SnBiSbTe4, sheet | DFT (LDA) | electron affinity: 4.51 eV
diphosphorus triselenide (P₂Se₃) (No. 14) | SevenNet-0+D3(BJ) (machine-learned potential) | bulk modulus: 19 GPa
GaAl2As3 (Cc) | DFT-PBEsol | calculated smallest direct gap: 1.393 eV
Pt₅InAs (No. 123) | DFT-PBEsol | density of states within about 0.2 eV of the Fermi level: 0.168 states/eV per atom
PbGeNAs (No. 156), on the lattice of PbTiNAs | DFT-PBE | mean distance to the nearest neighbour: 2.269 Å | mean distance from the Ge site to its 3 nearest neighbours: 2.020 Å
cubic Ca₃PCl₃, +2.4% shear strain between [110] and [001] | revTPSS | calculated band gap: 1.87 eV
calcium zirconate (CaZrO₃) (No. 62), on the lattice of CrZrO3 | DFT-PBEsol | mean electron effective mass: 1.47 m_e
SrPtZn (No. 46), -1.6% biaxial strain in the (001) plane | SevenNet-l3i5 (machine-learned potential) | volume: 22.3 Å³/atom
BaAg₂Pb (No. 166), -3% uniaxial strain along [0001], other dimensions held | DFT-PBE | density of states within about 0.2 eV of the Fermi level: 0.308 states/eV per atom | mean Fermi velocity: 6.959 10⁵ m/s | uniaxial stress, positive in tension: -1.186 GPa
GeSi₂N₄ (No. 160) | DFT-PBEsol | volume: 8.9 Å³/atom
LaAgSb₂ (No. 129), -1.2% biaxial strain in the (100) plane | DFT-r2SCAN | lattice constant c: 10.93 Å | density: 7.703 g/cm³ | mean distance to the nearest neighbour: 3.025 Å | shortest distance from Sb to its first shell of neighbours: 2.859 Å | longest distance from Sb to its first shell of neighbours: 3.421 Å | strain normal to the (100) plane: 0.895 %; vs measured: unstrained LaAgSb2 (tetragonal ZrCuSi2-type, P4/nmm): a = 4.391, c = 10.848 Å (powder XRD)
ordered RuSn₀.₂₅Si₀.₇₅ (No. 146) | DFT-PBE | volume: 14.5 Å³/atom
γ-CuTi-type TiAg | r2SCAN+SOC | density of states within about 0.2 eV of the Fermi level: 0.399 states/eV per atom | mean Fermi velocity: 4.540 10⁵ m/s
Fe₂BSb (No. 4), +2.25% biaxial strain in the (001) plane, other dimensions held | MACE-MPA-0 (machine-learned potential) | energy relative to the unstrained cell: 10.68 meV/atom | mean in-plane stress, positive in tension: 5.233 GPa
lead metatantalate (PbTa₂O₆) (No. 62) | DFT-PBEsol (remark: doubtful) | hole mass (harmonic mean over directions): 0.938 m_e
MnFe₄Pt₂Co₃ (No. 6) | PET-OMat-S (machine-learned potential) (remark: without LO-TO splitting) | highest zone-center phonon frequency: 281 cm-1
high quartz (silica), -1.2% uniaxial strain along [1-100] | non-SCC DFTB (tight binding) | energy relative to the unstrained cell: 0.715 meV/atom | uniaxial stress, positive in tension: -1.453 GPa
ordered SnS₁.₅Se₀.₅ (No. 156) | DFT (LDA) | density of states within about 0.2 eV of the Fermi level: 0.397 states/eV per atom
In₄GaAlP₆ (No. 8) | DFT-PBE | hole mass (harmonic mean over directions): 0.153 m_e
L12 MgAg₃ | DFT (LDA) | density of states within about 0.2 eV of the Fermi level: 0.284 states/eV per atom | mean Fermi velocity: 12.62 10⁵ m/s
YZnPb (No. 74) | DFT-PBEsol (remark: without LO-TO splitting) | highest zone-center phonon frequency: 226 cm-1
Sn₂HfZrO₆ (No. 123) | LAK | formation energy: -2.63 eV/atom
CaPbC₂O₆ (No. 148) | LDA+U (remark: without LO-TO splitting) | highest zone-center phonon frequency: 1458 cm-1
nickel selenide (NiSe), atomically thin sheet | DFT-r2SCAN | density of states within about 0.2 eV of the Fermi level: 1.206 states/eV per atom
WC-type molybdenum phosphide, -1% biaxial strain in the (0001) plane | DFT-PBEsol | strain normal to the (0001) plane: 0.639 %
ordered AlAs₀.₅Sb₀.₅ (No. 115), +1% biaxial strain in the (001) plane | BLYP | calculated smallest direct gap: 0.815 eV
AgAu₂Sb₂ (No. 139) | DFT-PBE | density of states within about 0.2 eV of the Fermi level: 0.478 states/eV per atom
RhNiAl₂ (No. 123) | DFT-PBEsol | formation energy: -0.87 eV/atom
In (Pm-3m) | DFT-PBE | volume: 28.9 Å³/atom; vs measured: In (I4/mmm): volume 26.02 Å³/atom (diffraction)
As₂S₂Te (No. 109), on the lattice of Sb2S2Te | HSE06@PBE | calculated band gap: 1.84 eV
ordered Ga₀.₇₅Al₀.₂₅N (No. 215), -0.5% uniaxial strain along [111] | DFT-PBE (remark: without LO-TO splitting) | highest zone-center phonon frequency: 680 cm-1
CoPdNi₂ (No. 25), +2.4% biaxial strain in the (010) plane | TPSS | density of states within about 0.2 eV of the Fermi level: 1.375 states/eV per atom | mean Fermi velocity: 2.096 10⁵ m/s | spin polarisation near the Fermi level: -77.99 % | largest spin moment on one atom: 1.871 μB